DFT results

Compound  Space group  System  Functional  Remark  Result  lab value
beta-mercury(II) sulfide  -  +0.75% biaxial strain in the (001) plane  r²SCAN  -  volume 26.2 Å^3/atom  unstrained HgS (F-43m): volume = 25.05 Å³/atom (diffraction)
C5H13Cl3N2Zn  P21  -  rVV10  doubtful  harmonic mean of the directional hole effective masses 3.300 mₑ  -
Rh8Cu  I4/mmm  -  SevenNet-l3i5 (machine-learned potential)  -  minimum optical phonon frequency ω_min at the Γ point (imaginary modes negative) 110.8 cm⁻¹  -
Ti2TaAl  P4/mmm, #123  -  r²SCAN  -  formation enthalpy -0.23 eV atom⁻¹  -
Pt2Ti2MoWS12  C2  on the lattice of Pt2Sn2MoWS12  PBEsol+DMFT  -  calculated bandgap 0.00 eV  -
CaAl2  R-3m, #166  on the lattice of CaSn2  r²SCAN  -  calculated bandgap 0.00 eV  -
Zr3PO  R-3, #148  -  MS0  -  formation enthalpy -1.56 eV atom⁻¹  -
naquite (iron monosilicide)  -  -1.5% uniaxial strain along [110]  HSE  -  calculated bandgap 1.45 eV  unstrained FeSi (cubic, P213): band gap = 0.06 eV (single crystal, electrical resistivity)
TiFe2Ga  P4/mmm, #123  -  rVV10  -  electronic DOS in a window of about ±0.2 eV centered on the Fermi energy 0.930 states/eV per atom; avg. Fermi velocity vF 2.091 10⁵ m/s; spin polarisation near the Fermi level -64.14 %; Hill shear modulus 88.56 GPa; VRH Young's modulus 228.4 GPa; stiffness matrix element C11 302.5 GPa  -
C6H14Cl4CoP2  P21/c, #14  -  rVV10  -  maximum local spin moment 2.417 μB  -
ordered Cd0.6Zn0.4S  I-4m2, #119  -  LAK  -  formation enthalpy -1.00 eV atom⁻¹  -
Ni9ZnSb2  P4/mmm, #123  -  SevenNet-0 (machine-learned potential)  -  minimum optical phonon frequency ω_min at the Γ point (imaginary modes negative) 68.90 cm⁻¹  -
Ca2BiI  P3m1, #156  -  GGA-PBEsol  doubtful  effective mass of electrons 0.20 mₑ  -
Au2SnBi  R-3m, #166  -  GGA-PBEsol  -  calculated bandgap 0.00 eV  -
PuAl3  Pm-3m  +4.5% biaxial strain in the (001) plane, other dimensions held  WC  -  electronic DOS in a window of about ±0.4 eV centered on the Fermi energy 1.192 states/eV per atom; maximum local spin moment 5.007 μB  -
NiAu2  Cmmm  Amm2 order  SCAN  -  relative energy E_rel (reference: I4/mmm ordering) 40.30 meV per atom  -
CaWO4  I41/a  -3% uniaxial strain along [001]  GW (G0W0@PBE)  -  calculated minimum direct band gap 6.011 eV  -
C4H6N4O3Se2  P-1  at 1 GPa  SCAN+rVV10  -  calculated minimum direct band gap 3.401 eV  -
MgCdAgInS4  Cm, #8  -  r²SCAN  -  volume 24.3 Å^3/atom  -
FeRh4ZnPb2  P4/mmm, #123  -  rVV10  -  element-resolved orbital moment for the most magnetic element 0.107 μB; VRH Poisson's ratio 0.379; longitudinal wave velocity of the polycrystalline aggregate 4.041 km s⁻¹; transverse acoustic velocity vT in polycrystalline form 1.784 km s⁻¹; Debye temperature from elastic constants 235.1 K  -
manganese ditelluride  Cmce, #64  -  r²SCAN+rVV10  -  net magnetization 1.06 μ_B/atom  -
ruthenia  P42/mnm, #136  +1% biaxial strain in the (110) plane  LDA (VWN)  -  electronic DOS in a window of about ±0.2 eV centered on the Fermi energy 0.604 states/eV per atom  -
Li2InGaSe2Te2  C2, #5  -  rVV10  -  effective mass of electrons 0.20 mₑ  -
Co2Ni3  I4/mmm, #139  on the lattice of Rh2Ni3  PBEsol+DMFT  -  maximum long-time d-shell magnetic moment in the paramagnetic phase 1.496 μB; largest instantaneous d-shell magnetic moment 1.835 μB; quasiparticle mass renormalisation 3.948  -
Mg2Pb5S5Se2  R3m, #160  -  HSE  -  effective mass of electrons 0.31 mₑ  -
Hf2TaVS8  P3m1, #156  -  PBEsol+DMFT  -  calculated bandgap 0.00 eV  -
Sr2Zn4Ga3Sn  P-4m2, #115  at 2 GPa  r²SCAN  -  volume 20.5 Å^3/atom  -
BaSi7P10  P1, #1  +1.6% biaxial strain in the (001) plane  HSE  -  cell parameter a 6.293 Å; lattice constant b 8.255 Å; cell parameter along the c axis 8.127 Å; theoretical density 2.834 g/cm³; mean NN distance 2.297 Å; minimum distance from P to its nearest neighbors 2.191 Å  BaSi7P10 (P1): a = 6.154, b = 8.042, c = 8.14 Å (single crystal, single-crystal X-ray diffraction, on the paper's own axes)
Li2ZnSiSe2Te2  C2, #5  -  GGA-PBEsol  -  average distance from the Li site to its 4 nearest neighbors 2.605 Å  -
Mo8Ru  I4/mmm, #139  -  optB88-vdW  -  electronic DOS in a window of about ±0.2 eV centered on the Fermi energy 0.934 states/eV per atom  -
CrZnO2  R-3m, #166  -  GGA-PBEsol  -  formation enthalpy -1.46 eV atom⁻¹  -
Ti2Ag  Cmcm, #63  -  r²SCAN  -  electronic DOS in a window of about ±0.4 eV centered on the Fermi energy 1.104 states/eV per atom; spin polarisation near the Fermi level 6.33 %; maximum local spin moment 0.754 μB  -